{"compound": "BiSbGeO5", "space_group": "Cm", "system": "+1.6% uniaxial strain along [001]", "method": "hybrid DFT (HSE06)", "calculated E_gap [eV]": 3.5}
{"compound": "BaAlInO4", "space_group": "P63", "method": "DFT (LDA)", "calculated E_gap [eV]": 2.4}
{"compound": "kesterite CZTS", "system": "-3% [001] uniaxial strain", "method": "B1WC", "calculated E_gap [eV]": 1.2}
{"compound": "MgZn", "space_group": "Cmmm", "observed": "MgZn (oP4 (AuCd type), Pmma): band gap = 0 eV (a metal, no gap)", "method": "hybrid DFT (HSE06)", "calculated E_gap [eV]": 0.0}
{"compound": "Ga₃PAsSb", "space_group": "Cm", "system": "at the lattice parameters of Al₃PAsSb", "method": "evGW0@r2SCAN", "calculated E_gap [eV]": 1.3}
{"compound": "GaAlSeS", "space_group": "P3m1", "method": "evGW0@r2SCAN", "calculated E_gap [eV]": 2.4}
{"compound": "Ti₄Ni₃", "space_group": "P6/mmm", "method": "HSEsol+SOC", "calculated E_gap [eV]": 0.0}
{"compound": "BaWSe₄", "space_group": "I4₁/a", "method": "DFT (r2SCAN)", "calculated E_gap [eV]": 1.2}
{"compound": "CsO3Cl", "space_group": "R3m", "system": "on the lattice of CsO3Br", "method": "hybrid DFT (HSE06)", "calculated E_gap [eV]": 7.3}
{"compound": "Rh₃Au", "space_group": "Pm3̄m", "method": "LDA (VWN)", "calculated E_gap [eV]": 0.0}
{"compound": "TaRuAl", "space_group": "Cmcm", "method": "r2SCAN+SOC", "calculated E_gap [eV]": 0.0}
{"compound": "KAgZn₃O₄", "space_group": "Cm", "system": "+0.8% isotropic strain within the (010) plane", "method": "hybrid DFT (HSE06)", "calculated E_gap [eV]": 1.7}
{"compound": "Ca₂PtH₄", "space_group": "I4/mmm", "method": "B3PW91", "calculated E_gap [eV]": 1.0}
{"compound": "AlHBr", "space_group": "C2/m", "system": "at the lattice parameters of InHBr", "method": "DFT-PBEsol", "calculated E_gap [eV]": 1.5}
{"compound": "K₂PdCl₃Br", "space_group": "Amm2", "method": "hybrid DFT (HSE06)", "calculated E_gap [eV]": 2.9}
{"compound": "boron monoselenide", "space_group": "R3̄m", "system": "at a pressure of 0.5 GPa", "method": "DD-RSH-CAM", "calculated E_gap [eV]": 2.8}
{"compound": "phosphorus", "space_group": "Amm2", "system": "+2% equibiaxial strain in (001), other strain components zero", "observed": "unstrained P (orthorhombic black phosphorus (A17), Cmce): band gap = 0.35 eV", "method": "HSE06+D3(BJ)", "calculated E_gap [eV]": 1.7}
{"compound": "Cs₂AuCl", "space_group": "Cmcm", "method": "hybrid DFT (HSE06)", "calculated E_gap [eV]": 1.0}
{"compound": "As2OSeS", "space_group": "P1", "method": "r2SCAN+D3(BJ)", "calculated E_gap [eV]": 1.0}
{"compound": "Ba₃ZnCdSb₄", "space_group": "Cm", "method": "HSE12", "calculated E_gap [eV]": 0.0}
{"compound": "GaAlAsSb", "space_group": "P3m1", "system": "at a pressure of 6 GPa", "method": "TPSSh", "calculated E_gap [eV]": 1.0}
{"compound": "wurtzite beryllium selenide", "system": "+1.5% isotropic strain within the (112̄0) plane", "observed": "unstrained BeSe (adamantine, F-43m): band gap = 4.3 eV (300 K)", "method": "DFT (r2SCAN)", "calculated E_gap [eV]": 3.7}
{"compound": "Cd2Zn2SeS3", "space_group": "C2", "system": "on the lattice of Mg2Zn2SeS3", "method": "hybrid DFT (HSE06)", "calculated E_gap [eV]": 2.5}
{"compound": "CsZnInCl6", "space_group": "P312", "method": "DFT (r2SCAN)", "calculated E_gap [eV]": 4.4}
{"compound": "chalcopyrite silver aluminum sulfide", "space_group": "I4̄2d", "system": "+2.4% equibiaxial strain in (110), other strain components zero", "observed": "unstrained AgAlS2 (I-42d): band gap = 3.13 eV (single crystal, room-temperature gap)", "method": "hybrid DFT (HSE06)", "calculated E_gap [eV]": 3.0}
{"compound": "BiSbOS₂", "space_group": "P4/nmm", "system": "+1.5% isotropic strain within the (001) plane", "method": "HSE06+D3(BJ)", "calculated E_gap [eV]": 0.6}
{"compound": "Al₂S₂IBr", "space_group": "Cm", "system": "strained +2.4% in shear between [010] and [100]", "method": "DSH", "calculated E_gap [eV]": 4.0}
{"compound": "Ti₄NiZn", "space_group": "P4/mmm", "method": "HSEsol", "calculated E_gap [eV]": 0.0}
{"compound": "ordered GaAs₀.₆Sb₀.₄", "space_group": "I4̄m2", "observed": "GaAs0.6Sb0.4 (alloy, F-43m): band gap = 0.95 eV (298 K, E0 transition; flash-evaporated films and bulk samples, optical measurement)", "method": "revPBE0", "calculated E_gap [eV]": 1.4}
{"compound": "tin carbide", "space_group": "P4₂/mnm", "system": "+1% [001] uniaxial strain", "method": "r2SCANh", "calculated E_gap [eV]": 1.7}
{"compound": "CsLiZnS₂", "space_group": "I4̄m2", "method": "hybrid DFT (HSE06)", "calculated E_gap [eV]": 3.8}
{"compound": "InAl2P3", "space_group": "Imm2", "system": "+2.4% biaxial strain in the (001) plane", "method": "M05", "calculated E_gap [eV]": 3.0}